First-principles data

Zr2Pd2InP (I-42d) (+2.25% biaxial strain in the (100) plane, other dimensions held) was studied in GLLB-SC, where its calculated E_gap equals 0.4 eV.

Within rev-vdW-DF2, Cu2Sn2Te3 (P21/c) (at 4 GPa) is found to have a calculated E_gap of 0.0 eV.

Rb2SrCdAs2 (P-4m2) was studied in r2SCAN+D4+SOC, where its calculated E_gap equals 0.8 eV.

Within evGW@r2SCAN, Ga2TeSe (P3m1) (P3m1 order with 33% unlike pairs) is found to have a calculated E_gap of 1.4 eV. When GaTe0.5Se0.5 (alloy, monoclinic, C2/m) is measured, the band gap is 1.8 eV (nanostructure, photoluminescence).

trigonal MgCdSe2 (P3m1) was studied in HSE06@PBE, where its calculated E_gap equals 2.2 eV.

Within DFT-HSE06, wurtzite indium phosphide (P63mc) ([0001], [1-100] shear strain component = +0.75%) is found to have a calculated E_gap of 1.5 eV. In the lab, InP (P63mc) shows a band gap of 1.42 eV (nanostructure, 300 K, photoluminescence).

B1 thallium chloride (+2% (110) biaxial strain, out-of-plane dimension fixed) was studied in GW (G0W0@r2SCAN), where its calculated E_gap equals 3.9 eV. As measured, unstrained TlCl (Pm-3m) has a band gap of 3.22 eV (indirect).

rhombohedral Rh3Ni2 (R-3m) was studied in PBEsol+DMFT, where its calculated E_gap equals 0.0 eV.